crystal & space group & system & expt. & theory & remark & ΔEf [eV atom⁻¹] \\
\hline
Li4TaBiNb2O12 & C2 & - & - & DFT (PBEsol) & - & -2.29 \\
ordered Al0.5Ga0.5As & Cm & - & - & PBE+D3(BJ) & doubtful: it includes the strain energy of another functional's geometry & -0.36 \\
ordered Na0.5Li0.5H2OCl & Cmcm & - & - & DFT (r2SCAN) & - & -1.46 \\
BiSbI6 & R3 & - & - & PBE+D3(BJ) & - & -0.74 \\
sulvanite-type Cu3NbS4 & - & - & - & DFT (PBE) & - & -0.62 \\
HgPSe3 & C2/c & - & - & PBE+D3(BJ) & - & -0.11 \\
ordered GaHf0.5Zr0.5P2F & Imm2 & - & - & PET-MAD-S 1.6+D3(BJ) (machine-learned potential) & - & -1.14 \\
CuPt-type In0.5Ga0.5P & - & - & - & DFT (LDA) & - & -0.18 \\
alpha-CsReO4 & I41/amd & - & CsReO4 (Pnma): formation enthalpy = -1104 kJ/mol (evaluated thermochemical data) & DFT (PBEsol) & - & -1.93 \\
CoWP & Pnma & - & - & DFT (PBEsol) & - & -0.54 \\
Sc3HfZr2FeTe2 & Pm & - & - & MACE-MPA-0 (machine-learned potential) & - & -0.58 \\
YCo2Ge2 & I4/mmm & - & - & DFT (PBEsol) & - & -0.66 \\
MgMn6AlGa2As3 & P-6m2 & - & - & PET-OMat-S (machine-learned potential) & - & -0.19 \\
Ti4C3N & R-3m & - & - & DFT (PBEsol) & - & -1.20 \\
Sc2Al3In3O12 & R3 & - & - & DFT (PBEsol) & - & -2.65 \\
ordered Al0.5In0.5Te0.5Se0.5 & - & 2D sheet & - & DFT (LDA) & doubtful: it includes the strain energy of another functional's geometry & -0.39 \\
ordered Cd2Sn0.5Si0.5O4 & F-43m & - & - & PW91 & doubtful: it includes the strain energy of another functional's geometry & -1.44 \\
Sn2Pb3Ge5 & C2 & - & - & PBE+D3(BJ) & doubtful: it includes the strain energy of another functional's geometry & 0.18 \\
Ti3MoN2 & Imm2 & - & - & PET-MAD-S 1.6 (machine-learned potential) & - & -1.25 \\
ordered Zr0.5Ti0.5Te0.5Se1.5 & - & 2D sheet & - & r2SCAN+SOC & doubtful: it includes the strain energy of another functional's geometry & -1.28 \\
Y2C electride & - & - & - & DFT (PBE) & - & -0.36 \\
CsH2PO4 & P21/m & - & formation enthalpy = -374 kcal/mol, or -2.027 eV/atom (298 K) & r2SCAN+D4 & - & -1.98 \\
AuP2I & Pmma & - & - & DFT (LDA) & doubtful: it includes the strain energy of another functional's geometry & 0.05 \\
α-SnO & P4/nmm & - & formation enthalpy = -285.8 kJ/mol, or -1.481 eV/atom (298 K) & SevenNet-l3i5 (machine-learned potential) & doubtful: it includes the strain energy of another functional's geometry & -1.27 \\